## T2-Al$_2$C$_2$Mg (P$\bar{3}$m1)
DFT-PBEsol results
average volume per atom: 11 Å³/atom
measured: volume 11.49 Å³/atom (298 K, diffraction)

## ordered W$_{0.5}$Mo$_{0.5}$S$_{1.5}$Te$_{0.5}$ (P3m1), -4.5% (0001) biaxial strain, out-of-plane dimension fixed
HSE06@PBE results
theoretical bandgap: 0.9 eV

## ordered Sn$_{0.125}$Ge$_{0.125}$Si$_{0.75}$ (P$\bar{4}$2m), external pressure of 0.5 GPa
SevenNet-0 (machine-learned potential) results
average volume per atom: 22 Å³/atom

## NZn$_2$ (R$\bar{3}$m)
LDA (VWN) results
DOS within ~0.2 eV of E$_F$: 0.279 states/eV per atom
mean carrier speed at the Fermi energy: 6.854 10⁵ m/s

## AsBe$_2$BiK$_2$ (P$\bar{6}$m2)
DFT-PBEsol results
ΔH$_f$: -0.2 eV atom⁻¹

## CNTaTi (P3m1)
optB88-vdW results
average volume per atom: 11 Å³/atom

## B1 cesium bromide
PET-OMat-S (machine-learned potential) results
average volume per atom: 51 Å³/atom

## CoRu (P3m1), -1% (0001) biaxial strain
DFT-PBEsol results
total magnetic moment per atom: 0.5 μ_B/atom